Calculated properties

Task: estimate the SevenNet-0 (machine-learned potential) result for NiCu6Zn [P4/mmm] (-1.5% biaxial strain in the (001) plane).
Answer: volume 12 A^3/atom

Q: What does PET-OMat-S (machine-learned potential) give for Mg4Se2STe [I-42m]?
A: The elastic stiffness coefficient c<sub>44</sub> is 21.37 GPa, the Poisson's ratio from the Hill-averaged bulk and shear moduli is 0.351, the polycrystalline P-wave velocity is 4.589 km/s, the polycrystalline transverse sound velocity is 2.199 km/s and the elastic-constant Debye temperature T<sub>D</sub> is 243.6 K.

Task: estimate the DFT-HSE06 result for GdH3 [P63/mmc] (+1% biaxial strain in the (0001) plane).
Answer: computed energy band gap 0.0 eV
When GdH3 (P-3c1) is measured, the optical gap is 2.55 eV (at an unstated temperature, by optical transmission, on a film).

Task: estimate the DFT (LDA) result for SrCaMo2O8 [I-4] (remark: doubtful: it includes the strain energy of another functional's geometry).
Answer: E<sub>form</sub> -2.9 eV per atom

Q: What does DFT-PBEsol give for MnFe<sub>2</sub>PtCo<sub>2</sub> [Cmmm]?
A: The crystal density is 10.92 g/cm^3, the average nearest-neighbor distance ⟨d<sub>NN</sub>⟩ is 2.438 Å, the unit-cell edge length a is 4.048 Å, the b lattice parameter is 12.07 Å, the lattice parameter c is 2.984 Å and the ⟨d⟩ from the Co site to its 12 NNs is 2.608 Å.

Q: What does AM05 give for ScAgSe<sub>2</sub> [P-3m1] (+2.25% biaxial strain in the (10-10) plane)?
A: The volume is 22 A^3/atom.

Task: estimate the SCAN result for Ba<sub>2</sub>SrCaTe<sub>4</sub> [P2/m] (remark: doubtful).
Answer: electron effective mass 0.37 m_e

Q: What does r2SCAN+SOC give for ScTi<sub>3</sub>Bi<sub>2</sub>P<sub>2</sub> [P3m1] (P3m1 order with 26% unlike pairs) (remark: doubtful: a label or description may not fit the structure that was computed)?
A: The near-Fermi-level density of states (DOS, window half-width ≈ 0.4 eV) is 0.611 states/eV per atom and the relative energy vs. the P3m1 ordering with 24% heteroatomic pairs is -1.323 meV atom⁻¹.

Task: estimate the DFT (LDA) result for MnFePdNi<sub>5</sub> [Amm2].
Answer: near-Fermi-level density of states (DOS, window half-width ≈ 0.2 eV) 0.820 states/eV per atom, spin polarisation near the Fermi level -31.24 % and largest local magnetic moment (spin contribution) 3.259 μ_B

Q: What does RS-DDH give for Sr3GeO5 [P-43m]?
A: The computed energy band gap is 4.9 eV.

Task: estimate the DFT-PBEsol result for Ca8Pt [Fm-3m] (remark: without LO-TO splitting).
Answer: maximum zone-center phonon frequency (no LO-TO splitting) 220 cm⁻¹

Q: What does DFT-PBEsol give for Ca<sub>3</sub>PtCu [P2<sub>1</sub>/m]?
A: The volume is 24 A^3/atom.

Q: What does HSE06+D3 give for C5H5N3Te [P-1]?
A: The computed direct band gap is 2.094 eV and the harmonic average of the effective mass of holes over crystal directions is 1.860 m_e.

Task: estimate the rev-vdW-DF2 result for Pu3Pb [P4mm].
Answer: computed energy band gap 0.0 eV

Task: estimate the DFT-PBEsol result for KNaNb2O6 [Cm] (remark: doubtful).
Answer: harmonic average of the effective mass of holes over crystal directions 1.524 m_e

Q: What does AM05 give for Nb2Fe3Sn2 [R3m]?
A: The computed direct band gap is 0.640 eV.